First-principles data

According to DFT-PBE, CsYZnSe3 in Cmcm has a formation energy from the elements of -1.44 eV atom⁻¹.
In the lab, PbF2 (Fm-3m) shows a highest zone-centre phonon of 257 cm⁻¹ (300 K, Raman scattering). According to LAK, PbF2 in Fm-3m (remark: without LO-TO splitting) has a highest Γ-point phonon frequency of 247 cm⁻¹.
In experiments on Cr2S3O12 (R-3), the formation enthalpy is -695.7 kcal/mol (298 K). According to PBE0, Cr2S3O12 in R-3, no. 148 has a formation energy from the elements of -1.69 eV atom⁻¹.
As measured, TiC (Fm-3m) has a formation enthalpy of -184.5 kJ/mol (298 K). According to PET-OMat (a learned potential that was trained on PBE), at its own relaxed structure and not DFT's, rocksalt TiC has a formation energy from the elements of -0.81 eV atom⁻¹.
At the DFT-PBEsol level, rocksalt CsH in Fm-3m, no. 225 shows an elastic modulus C33 of 26.5 GPa, an elastic modulus C44 of 5.4 GPa and an elastic modulus C66 of 5.4 GPa.
At the revPBE level, SrGa2O4 in P21/c shows an a-axis length of 8.582 angstrom, a b of 9.199 angstrom, a unit-cell edge length c of 10.910 angstrom and a lattice parameter β of 94.12 degrees.
Experimentally, Ca (Fm-3m) has a volume of 43.34 Å³/atom (diffraction). At the revPBE+D3 level, alpha-Ca shows a volume per atom of 40.2 Å3/atom.
When SiB6 (Pm-3m) is measured, the volume is 10.06 Å³/atom (diffraction). At the PBE+D3 level, cubic SiB6 (remark: D3 may have made this false) shows a volume per atom of 9.8 Å3/atom.
At the PBE+D3 level, Cu2Sc in I4/mmm, no. 139 shows a volume per atom of 14.5 Å3/atom.
Experimentally, Li4GeS4 (Pnma) has a band gap of 4.13 eV (orthorhombic). At the CAM-B3LYP level, thio-LISICON Li4GeS4 (geometry: r2SCAN) shows a theoretical lowest direct bandgap of 6.50 eV.
At the DFT-HSE06 level, In4Ba5Te4S7 in Imm2, no. 44 shows a formation energy from the elements of -1.49 eV atom⁻¹.
At the revPBE+D3 level, Re2P in Pnma, no. 62 shows an elastic modulus C33 of 562 GPa, an elastic modulus C44 of 244 GPa and an elastic modulus C66 of 195 GPa.
According to r2SCANh, Ag2VI3O11 in Pbca has a theoretical E_gap of 2.00 eV.
At the DFT (LDA) level, NiBaF4 in Cmc2_1, no. 36 (remark: in its own antiferromagnetic order) shows a net spin moment of 0.00 μB per atom.
As measured, Sn3ZnCs2Se8 (P212121) has a volume of 32.44 Å³/atom (293 K, diffraction). According to DFT (LDA), Sn3ZnCs2Se8 in P2_12_12_1, no. 19 has a volume per atom of 29.9 Å3/atom.
When Ga3Fe (P42/mnm) is measured, the Debye temperature is 382 K (single crystal, calorimetric, T^3 term of heat capacity below 3 K). According to LAK, Ga3Fe in P4_2/mnm, no. 136 has a longitudinal sound speed of 5.57 km s⁻¹, a transverse elastic wave velocity of 3.38 km s⁻¹ and a Debye temp. of 437 K.